Compound; Space group; System; Method; Result; experiment
BaMg2RhH8; Pmmm; -; r2SCAN; calculated band gap 0.00 eV; -
RaTeI; No. 62; -; HSE06; calculated band gap 1.28 eV; -
SiClF2; P21/c; -; r2SCAN+rVV10; calculated band gap 2.20 eV; -
ScNiSn; Pnma; -; r2SCAN+rVV10; mean atomic volume 17.8 Å³ per atom; volume 18.03 Å³/atom (diffraction)
SrPb₂O₃; No. 198; -; r2SCAN; calculated direct band gap 2.04 eV; -
LiBiO2; Pnma; -; r2SCAN+D4; effective mass of electrons 0.39 m0; -
KBeB₃O₆; No. 146; -; r2SCAN, static, by perturbation theory; "powder-averaged static SHG coefficient 1.09 pm/V; static SHG d_max (parallel polarizations) 1.57 pm/V"; -
orthorhombic BaCl₂; -; -; HSE06; calculated direct band gap 6.34 eV; -
W₃P₂Se₆F₆; No. 150; gap: HSE06, wavelength: 589, thickness: 500; HSE06 (with r2SCAN's spin-orbit coupling added); "bandgap calculated with spin–orbit coupling (SOC) 1.79 eV; calculated lowest direct gap minus fundamental gap (SOC included) 0.00 eV"; -
Pd₂Tl₆S₃; No. 157; -; r2SCAN+rVV10; net magnetization 0.00 μB/atom; -
Y₂GaSbO₇; No. 74; -; r2SCAN; effective mass of electrons 0.40 m0; -
ordered CuTe₀.₆Se₀.₄; No. 59; -; r2SCAN+rVV10, from the optical spectrum; free-carrier plasma energy 3.30 eV; -
LaNiAl₄; No. 63; -; r2SCAN; formation enthalpy -0.55 eV per atom; -
ZrSe₃; No. 11; -; r2SCAN+rVV10; effective mass of electrons 0.40 m0; -
ordered LiGa₀.₅Al₀.₅O₂; No. 10; -; HSE06; net magnetization 0.00 μB/atom; -
Pd₅Bi₃; No. 193; -; PBE; mean atomic volume 20.8 Å³ per atom; -
ScRh₃; No. 221; -; isotropic Eliashberg theory in PBEsol; T_c (isotropic Migdal–Eliashberg) 0.5 K; -
Mg₂PtCd; No. 225; -; PBEsol; mean atomic volume 17.3 Å³ per atom; -
Li₂NbSbO₆; No. 5; -; r2SCAN; "density 4.58 g cm⁻³; energy relative to competing phases 80 meV/atom; cohesion energy 5.16 eV per atom"; -
orthorhombic NaOH; -; -; HSE06+D3; "calculated direct band gap 5.07 eV; density 2.24 g cm⁻³; energy relative to competing phases 16 meV/atom"; density 2.03 g/cm³
elpasolite Cs₂KLuF₆; -; gap: HSE06, wavelength: 589, thickness: 500; r2SCAN with independent particles and HSE06's gap, where absorption reaches 1 per μm; E(α = 1 μm⁻¹) 8.78 eV; -
antiperovskite Ti₃InC; No. 221; -; PBEsol with the coupling to phonons; linear specific heat coefficient 9.80 mJ/(mol K²); -
Rb₂Hg₃S₄; No. 72; -; r2SCAN+rVV10 with independent particles and HSE06's gap, at long wavelengths; "long-wavelength birefringence in the independent-particle approximation 0.146; static refractive index in the independent-particle approximation 2.29"; -
CaCl2; Pbcn; -; r2SCAN; r2SCAN electronic dielectric constant 2.72; -
Tl₃VO₄; No. 147; -; r2SCAN+rVV10; net magnetization 0.00 μB/atom; -
PdBi; P213; -; r2SCAN; mean atomic volume 21.6 Å³ per atom; PdBi (P63/mmc): volume 22.04 Å³/atom (diffraction)
CdIn₂; No. 139; -; r2SCAN; "⟨ε_2^inter⟩ (λ = 800–2500 nm) 42.4; volume-normalized absorption cross-section of a small spherical particle in water, averaged over λ = 700–1350 nm 1.0 μm² per μm³; volume-normalized absorption cross-section of a small spherical particle in water, averaged over λ = 400–700 nm 3.5 μm² per μm³"; -
LiLuNi₂B₈; No. 38; -; r2SCAN; formation enthalpy -0.35 eV per atom; -
Li₂PbSn₂; No. 65; -; r2SCAN; "solar absorptance of a flat surface 18 %; negative of the ratio of the real to the imaginary part of the permittivity at 300 nm 0.70; reflectivity at 300 nm 51 %; T_vis (daylight, 10 nm thick film) 23 %"; -
Ag₂CuTaSe₄; No. 111; -; PBE, averaged at 300 K; avg. m_h* 0.92 m0; -
CsSrI₃; No. 221; -; r2SCAN; "density 3.76 g cm⁻³; energy relative to competing phases 39 meV/atom; cohesion energy 3.13 eV per atom"; CsSrI3 (Cmcm): density 4.25 g/cm³ (single crystal, Eu-doped)
NaSrP; No. 62; -; DD-r2SCANH with spin-orbit coupling; E_g^dir − E_g (DD-r2SCANH) 0.00 eV; -